Calculated properties

r2SCAN meta-GGA predicts that Ag3InAl6 [P-3m1] (remark: doubtful) has a density of electronic states g(E) within roughly 0.2 eV on either side of the Fermi level of 0.309 states/eV per atom.

rev-vdW-DF2 gives Sn3Si6C [Imm2] (under biaxial strain of +1% in the (001) plane) a density of electronic states g(E) within roughly 0.2 eV on either side of the Fermi level of 0.137 states/eV per atom, a strain energy per atom of 1.871 meV atom⁻¹ and a mean biaxial stress (tension positive) of 1.264 GPa.

optB88-vdW gives Ta4RuCo [I422] a density of electronic states g(E) within roughly 0.2 eV on either side of the Fermi level of 0.959 states/eV per atom.

HSE06 hybrid DFT gives TaZr2TiN4 [Cmmm] a density of electronic states g(E) within roughly 0.2 eV on either side of the Fermi level of 0.379 states/eV per atom.

Experiment gives unstrained Co2FeSi (L2_1 full Heusler, Fm-3m) an ordered moment of 2.6 μB (for Fe, 300 K, XMCD at L2). OFR2 predicts that Co2FeSi [Fm-3m] (-3.6% uniaxial strain along [001]) has a density of electronic states g(E) within roughly 0.2 eV on either side of the Fermi level of 0.766 states/eV per atom, an average band velocity magnitude at EF of 2.940 10⁵ m/s, a spin polarisation in the vicinity of the Fermi level of -56.29 %, a maximum site-projected spin moment of 2.832 μ_B, a strain energy per atom of 8.666 meV atom⁻¹ and a uniaxial tensile stress (negative in compression) of -6.895 GPa.

DFT (PBEsol) gives LaFe2Ge2 [I4/mmm] (-0.8% uniaxial strain along [100]) a density of electronic states g(E) within roughly 0.2 eV on either side of the Fermi level of 0.855 states/eV per atom, a strain energy per atom of 0.542 meV atom⁻¹ and a uniaxial tensile stress (negative in compression) of -1.152 GPa.

AM05 predicts that Ba2ScO3 [Immm] has a density of electronic states g(E) within roughly 0.2 eV on either side of the Fermi level of 0.135 states/eV per atom.

SCAN predicts that LaIn2Al2 [I4/mmm] has a density of electronic states g(E) within roughly 0.2 eV on either side of the Fermi level of 0.531 states/eV per atom.

r2SCAN meta-GGA predicts that RuPt [Pmma] (in the unit cell of RuRh) has a density of electronic states g(E) within roughly 0.2 eV on either side of the Fermi level of 1.357 states/eV per atom, an average band velocity magnitude at EF of 3.417 10⁵ m/s, a Drude plasma energy ħω_p averaged over directions of 6.538 eV and a mean ρ0 × λ over crystal directions of 5.349 10⁻¹⁶ Ω m².

N12-SX predicts that CaPdCuGa [R3m] has a density of electronic states g(E) within roughly 0.2 eV on either side of the Fermi level of 0.374 states/eV per atom and an average band velocity magnitude at EF of 8.915 10⁵ m/s.

DFT (PBEsol) gives MoVS4 [P-6m2] a density of electronic states g(E) within roughly 0.2 eV on either side of the Fermi level of 0.283 states/eV per atom, a spin polarisation in the vicinity of the Fermi level of -40.16 % and a maximum site-projected spin moment of 0.942 μ_B.

WC gives YZr2N3 [I4/mmm] (+1% equibiaxial strain in (001), other strain components zero) a density of electronic states g(E) within roughly 0.2 eV on either side of the Fermi level of 0.274 states/eV per atom, a strain energy per atom of 4.465 meV atom⁻¹ and a mean biaxial stress (tension positive) of 5.327 GPa.

HSE06 hybrid DFT predicts that orthorhombic OsB2 [Pmmn] (at 1.5 GPa) has a density of electronic states g(E) within roughly 0.2 eV on either side of the Fermi level of 0.132 states/eV per atom.

MS2 predicts that MgAgAl4 [C2/m] has a density of electronic states g(E) within roughly 0.2 eV on either side of the Fermi level of 0.357 states/eV per atom.

DFT-LDA gives Pt3Se4Te2 [P3m1] a density of electronic states g(E) within roughly 0.2 eV on either side of the Fermi level of 0.345 states/eV per atom.

v2-sregTM gives Si4GeSn3 [Cm] (-3% uniaxial deformation along [100], cell otherwise fixed) a density of electronic states g(E) within roughly 0.2 eV on either side of the Fermi level of 0.029 states/eV per atom.

BEEF-vdW predicts that CuAu2PdIn [P3m1] (remark: doubtful: this method may have relaxed the cell to another structure than the given one) has a density of electronic states g(E) within roughly 0.2 eV on either side of the Fermi level of 0.406 states/eV per atom.

r²SCAN+SOC gives Zr3C2 [R-3c] a density of electronic states g(E) within roughly 0.2 eV on either side of the Fermi level of 0.539 states/eV per atom.

DFT (PBEsol) predicts that Pd2FeAu [P4/mmm] has a density of electronic states g(E) within roughly 0.2 eV on either side of the Fermi level of 0.693 states/eV per atom, a spin polarisation in the vicinity of the Fermi level of -57.29 %, a VRH shear modulus G of 61.07 GPa, a polycrystalline Young's modulus (Hill) of 165.4 GPa, a c11 of 281.9 GPa and a c12 of 124.9 GPa.

SCAN gives Ba2MgPd [R3m] a density of electronic states g(E) within roughly 0.2 eV on either side of the Fermi level of 0.651 states/eV per atom and an average band velocity magnitude at EF of 3.445 10⁵ m/s.

MS0 predicts that CaMg2Hg2 [I4/mmm] (in the unit cell of CaMg2Au2) has a density of electronic states g(E) within roughly 0.2 eV on either side of the Fermi level of 0.464 states/eV per atom.

HISS gives LaPd2In [R-3m] a density of electronic states g(E) within roughly 0.2 eV on either side of the Fermi level of 0.426 states/eV per atom, an average band velocity magnitude at EF of 6.901 10⁵ m/s, a VRH shear modulus G of 32.21 GPa, a polycrystalline Young's modulus (Hill) of 85.27 GPa, a c11 of 145.2 GPa and a c12 of 70.85 GPa.

HSE06 hybrid DFT gives VMo6 [R-3m] a density of electronic states g(E) within roughly 0.2 eV on either side of the Fermi level of 0.355 states/eV per atom.

DFT (PBEsol) gives ScZrZn2 [Amm2] a density of electronic states g(E) within roughly 0.2 eV on either side of the Fermi level of 0.977 states/eV per atom, an average band velocity magnitude at EF of 2.375 10⁵ m/s, a VRH shear modulus G of 35.73 GPa, a polycrystalline Young's modulus (Hill) of 95.20 GPa, a Drude plasma energy ħω_p averaged over directions of 3.076 eV and a mean ρ0 × λ over crystal directions of 15.07 10⁻¹⁶ Ω m².